Computed values

r2SCAN+rVV10 predicts that KSbS2 [C2/c] has a theoretical band gap of 1.7 eV. Experimentally, it has a band gap of 1.67 eV (polycrystal, 300 K, database entry flagged as not calculated).
r2SCAN+rVV10 predicts that Hg2WO4 [C2/c] has a theoretical band gap of 2.0 eV.
DFT (r2SCAN) predicts that Zr4O5N2 [I4cm] has a theoretical band gap of 2.8 eV.
DFT (r2SCAN) predicts that BiCuSCl2 [Cmcm] has a theoretical band gap of 0.8 eV. Experiment gives BiCuSCl2 (Cmcm) a band gap of 1.25 eV (orthorhombic Cmcm, powder, UV-vis-NIR diffuse reflectance).
DFT (r2SCAN) predicts that Sr2PtInO6 [P21/c] has a theoretical band gap of 0.0 eV.